Computed values

According to DFT-r2SCAN, FMgO₄Ru (C2/m, #12) has a volume per atom of 15 Å^3/atom.
According to HSE03, AgCoSn₄ (P4/mmm, #123) has a volume per atom of 22 Å^3/atom.
According to r2SCAN+rVV10, MgCd3Se4 (P-43m) has a volume per atom of 28 Å^3/atom.
According to DFT-HSE06, half-Heusler AsIrZr has a volume per atom of 19 Å^3/atom.
At the DFT-r2SCAN level, Au₂CoSc₃ (P4/mmm, #123) shows a volume per atom of 18 Å^3/atom.
At the rVV10 level, S₃Se₃Sn₂Ti (P3m1, #156) shows a volume per atom of 24 Å^3/atom.
According to PET-OMat-S (machine-learned potential), CdGa₂Nb (P4/mmm, #123) has a volume per atom of 18 Å^3/atom.
At the DFT-PBEsol level, Cu₂Si (Immm, #71) shows a volume per atom of 12 Å^3/atom.
According to PET-OMAD-S (machine-learned potential), magnesium aluminum oxide spinel has a volume per atom of 10 Å^3/atom. When it is measured, the volume is 9.45 Å³/atom (diffraction).
At the DFT-r2SCAN level, HfMoN₂ (Pmma, #51) shows a volume per atom of 11 Å^3/atom.
According to r2SCAN+rVV10, TiS2 (R3m) has a volume per atom of 19 Å^3/atom. In experiments on TiS2 (C2/m), the volume is 39.12 Å³/atom (diffraction).
At the PET-OMat-S (machine-learned potential) level, GaNb₂Ti (P4/mmm, #123) shows a volume per atom of 17 Å^3/atom.
At the r2SCAN+rVV10 level, chromium ditelluride (Pa-3, #205) shows a volume per atom of 25 Å^3/atom.
According to Hartree-Fock, F₃Na₃O₃W (R3, #146) has a volume per atom of 14 Å^3/atom.
At the MACE-MPA-0 (machine-learned potential) level, Heusler Co₂GeMn (+0.8% uniaxial strain parallel to [111]) shows a volume per atom of 12 Å^3/atom.
At the DFT-PBEsol level, V2Pt3Zn (P4/mmm) shows a volume per atom of 14 Å^3/atom.
According to PET-MAD-S 1.6+D3(BJ) (machine-learned potential), BGaP₂ (R3m, #160) (+3% uniaxial strain parallel to [1-100]) has a volume per atom of 16 Å^3/atom.
At the HSE06+D3(BJ) level, PtSSe₃Ti (Pm, #6) shows a volume per atom of 19 Å^3/atom.
According to DFT-PBEsol, As₃STi₂ (P4mm, #99) has a volume per atom of 16 Å^3/atom.
According to BEEF-vdW, ordered Na₀.₅Li₀.₅O (P-6m2, #187) has a volume per atom of 11 Å^3/atom.
According to AM05, CuSr₂Zn (R3m, #160) (+3.6% uniaxial strain parallel to [11-20]) (remark: doubtful) has a volume per atom of 31 Å^3/atom.
According to PET-OMAD-S (machine-learned potential), BiHfZr (I4/mmm, #139) has a volume per atom of 23 Å^3/atom.
At the DFT-r2SCAN level, AlCoCu (I4mm, #107) (-3.6% uniaxial strain parallel to [110]) shows a volume per atom of 11 Å^3/atom.
At the DFT-PBEsol level, aluminum arsenide (+3% uniaxial strain parallel to [110]) shows a volume per atom of 23 Å^3/atom. When unstrained AlAs (F-43m) is measured, the volume is 22.67 Å³/atom (diffraction).
According to WC, I₂InK (R3m, #160) has a volume per atom of 41 Å^3/atom.
According to PET-OMat-S (machine-learned potential), CdMgSe₃Zn (Cm, #8) has a volume per atom of 27 Å^3/atom.
At the DFT-PBEsol level, ordered Sr₀.₇₅Ba₀.₂₅S (Pm-3m, #221) shows a volume per atom of 28 Å^3/atom.
At the DFT (LDA) level, CoLaP (I4₁md, #109) shows a volume per atom of 18 Å^3/atom.
At the DFT-r2SCAN level, KGaSe2 (I-42d) shows a volume per atom of 29 Å^3/atom.
According to r2SCAN+SOC, wolframite-type scandium tantalate (-1% uniaxial strain parallel to [010]) has a volume per atom of 12 Å^3/atom.
At the DFT-r2SCAN level, Mg2Zn3CdSe4Te2 (P1) shows a volume per atom of 27 Å^3/atom.
According to DFT-PBEsol, ordered In₀.₇₅Ga₀.₂₅As (Amm2, #38) has a volume per atom of 27 Å^3/atom.